## Cu4OS (space group P-43m)
LDA results
calculated band gap: 1.2 eV

## (11-20) InAlN2 surface (space group R-3m), 6.1-Å-thick slab
PBE results
calculated band gap: 0.0 eV
lab value: Al0.5In0.5N (alloy, wurtzite, P63mc): optical gap = 2.56 eV (film, sputtered on sapphire, degenerate n-type 10^20-10^21 cm-3, Burstein-Moss shifted)

## (110) Mo2WTa surface (space group Fm-3m), 9.0-Å-thick slab
r²SCAN+SOC results
calculated band gap: 0.0 eV

## (10-10) AlGa5N6 surface (space group P31m), 9.5-Å-thick slab
vdW-DF-C09 results
calculated band gap: 2.1 eV

## (100) Si3Ge2Sn surface (space group Imm2), H-terminated 4.0 Å slab
LDA results
calculated band gap: 1.5 eV

## NbAs (space group I41md), (110) surface, 4.9 Å film
LDA results
calculated band gap: 0.0 eV
lab value: bulk NbAs (I41md): band gap = 0 eV (metallic, no gap)

## β-Si3N4 (space group P63/m)
HSE06@PBE results
calculated band gap: 5.7 eV
lab value: Si3N4 (amorphous): band gap = 5.0 eV (approximate value)

## GaS (space group R-3m)
PBE+D3(BJ) results
calculated band gap: 1.4 eV
lab value: GaS (3-layer polytype, R-3m): band gap = 2.55 eV (film, room-temperature photoluminescence)

## Ga2SeS (space group R3m), sheet, 3 layers
r²SCAN+rVV10 results
calculated band gap: 1.8 eV

## Nowotny–Juza CdLiAs
PBE results
calculated band gap: 0.0 eV

## GaInAs2 (space group P3m1)
PBE+D3(BJ) results
calculated band gap: 0.0 eV
lab value: Ga0.5In0.5As (alloy): band gap = 0.8 eV (polycrystal, 100 K, direct, n = 5e16 to 2.5e18 cm-3, photoconductivity)

## HfTiO4 (space group P2/c)
PBEsol results
calculated band gap: 2.8 eV
lab value: HfTiO4 (orthorhombic, Pbcn): optical gap = 3.42 eV (nanostructure, nanocrystalline sputtered film, allowed indirect transition, optical transmission)

## (100) monoclinic GaInO3 surface (space group C2/m), 12.7-Å-thick slab
HSE06 results
calculated band gap: 3.5 eV
lab value: bulk GaInO3 (β-Ga2O3 type, C2/m): band gap = 3.3 eV (approximate)

## InScN2 (space group P4/mmm)
r2SCAN results
calculated band gap: 1.0 eV

## (110) NiFe2 surface (space group I4/mmm), 7.0-Å-thick slab
PBE results
calculated band gap: 0.0 eV

## In2AlSb2As (space group Imm2), (100) surface, 4.4 Å film
HSE06 results
calculated band gap: 1.9 eV

## InSbSe3 (space group R3m)
HSE06 results
calculated band gap: 0.5 eV
lab value: InSbSe3 (α, orthorhombic): band gap = 1.1 eV

## (11-20) AgLaF4 surface (space group R-3m), 8.3-Å-thick slab
HSE06@PBE results
calculated band gap: 4.6 eV

## As2Se3 (space group C2/m), 2D slab, N = 2 layers
HSE06@PBE results
calculated band gap: 1.2 eV
lab value: bulk As2Se3 (amorphous): optical gap = 1.8 eV (300 K, optical absorption)

## Ga2In3P2As3 (space group Imm2)
PBE+D3(BJ) results
calculated band gap: 0.0 eV

## NbTa2P3, (10-10) surface slab, ~10 Å thick ({11-20} of the parent hexagonal lattice)
r²SCAN+rVV10 results
calculated band gap: 0.0 eV

## KSbS2 (space group C2/c), (001) surface, 14.6 Å film
LDA results
calculated band gap: 1.2 eV
lab value: bulk KSbS2 (C2/c): band gap = 1.67 eV (polycrystal, 300 K, database entry flagged as not calculated)

## TiNb (space group Cmmm)
rev-vdW-DF2 results
calculated band gap: 0.0 eV

## (110) NiCoRuGe6 surface (space group Imm2), 13.1-Å-thick slab
r²SCAN+rVV10 results
calculated band gap: 0.0 eV